Calculated properties

| crystal | method | average linear thermal expansion coefficient at 300 K [ppm/°C] | mean CLTE, 300 K to 1000 K [ppm/°C] | coefficient of thermal expansion at 300 K in the full quasiharmonic approximation [ppm/°C] | thermodynamic Gruneisen parameter (300 K) | thermal pressure coefficient at 300 K [MPa/K] | zero-point volume expansion [% of volume] | measured |
|---|---|---|---|---|---|---|---|---|
| 2H-silicon | r²SCAN | 2.8 | 3.8 | 2.8 | 0.49 | 0.79 | 0.48 | Si (Fd-3m): Grüneisen parameter = 0.466 (295 K, from compiled thermal expansion); Si (diamond, Fd-3m): linear thermal expansion coefficient = 2.59 10⁻⁶/K (300 K) |